First-principles data

Q: What does r2SCAN+U give for Na2 Ni2 O5 Ti1 in Cm?
A: The calculated band gap is 1.6 eV.

Task: estimate the PBE result for O5 Te1 Y2 in P$\bar{1}$.
Answer: density 5.34 g/cm³ and cohesive energy 5.95 eV/atom

Task: estimate the r²SCAN result for Ni5Al3 in R-3m.
Answer: density 6.85 g/cm³, cohesive energy 4.78 eV/atom and states at Fermi level 0.57 per eV per atom
Experiment gives Ni5Al3 (Cmmm) a density of 6.7 g/cm³.

Task: estimate the HSE06 result for Li3MnPS in I212121.
Answer: calculated band gap 2.2 eV

Task: estimate the PBEsol result for Cu1 N2 O6 in P$\bar{1}$.
Answer: volume 13 Å³/atom
Experimentally, Cu1 N2 O6 (Pmn21) has a volume of 12.92 Å³/atom (diffraction).

Task: estimate the HSEsol result for Br6 Cs2 Sb1 in Fm$\bar{3}$m.
Answer: density 4.58 g/cm³ and energy above competing phases -7 meV/atom

Task: estimate the r2SCAN+rVV10 result for K2Pt in Fm-3m.
Answer: density 4.35 g/cm³ and cohesive energy 2.61 eV/atom

Task: estimate the PBE result for C40 TaSi2 in P6222.
Answer: net moment 0.0 μB/atom

Q: What does r²SCAN give for Ba1 O1 in P4/nmm?
A: The density is 6.21 g/cm³ and the cohesive energy is 5.09 eV/atom.
In the lab, Ba1 O1 (Fm-3m) shows a cohesive energy of 5.15 eV per atom (from formation heats). In the lab, Ba1 O1 (cubic, Fm-3m) shows a density of 5.992 g/cm³ (single crystal, 298 K).

Q: What does PBE give for ordered Cs$_{1.25}$Na$_{0.75}$Se in R3?
A: The density is 3.36 g/cm³, the energy above competing phases is 68 meV/atom and the cohesive energy is 2.48 eV/atom.

Q: What does PBE give for Cu3 Se4 Si1 in I$\bar{4}$2m?
A: The volume is 21 Å³/atom.

Q: What does r2SCAN+rVV10 give for C1 V2 in P$\bar{3}$m1?
A: The net moment is 0.0 μB/atom.